| compound | symmetry | system | functional | volume per atom [Å3/atom] | measured |
|---|---|---|---|---|---|
| ordered In0.5Ga0.5As0.5Sb0.5 | Pmm2 | biaxial ε∥ = -0.75%, (010) plane | DFT (LDA) | 27.4 | - |
| YAl2BSb4 | P3m1 | - | PET-OMAD-S (machine-learned potential) | 27.8 | - |
| SrBiFeMnO6 | R3 | - | DFT-PBE | 12.1 | - |
| Ca2WTeO8 | I-4 | biaxial ε∥ = -2%, (100) plane | MACE-MPA-0 (machine-learned potential) | 13.5 | - |
| anti-CdCl2-type cesium oxide | R-3m | biaxial ε∥ = +2%, (0001) plane | WC | 36.6 | unstrained Cs2O (R-3m): volume 33.10 Å³/atom (diffraction) |
| Ni2InSb | Immm | under an applied pressure of 2 GPa | DFT-PBE | 16.2 | - |
| HfZr2NbO8 | P-4m2 | - | DFT-PBE | 11.2 | - |
| ZrCoH3 | Cmcm | no spin | vdW-DF-C09 | 7.7 | - |
| Li6O2ClBr | P4/mmm | +1% biaxial strain in the (001) plane | DFT-r2SCAN | 12.0 | - |
| TaHf4C2N3 | R-3m | biaxial ε∥ = +1.6%, (0001) plane | DFT-PBEsol | 11.6 | - |
| ordered Cd0.5Zn0.5Se0.5Te0.5 | P3m1 | biaxial ε∥ = +1.5%, (10-10) plane | Stillinger-Weber (force field) | 28.6 | - |
| sodium selenide | P6_3/mmc | - | DFT-PBEsol | 23.2 | Na2Se (Fm-3m): volume 26.31 Å³/atom (diffraction) |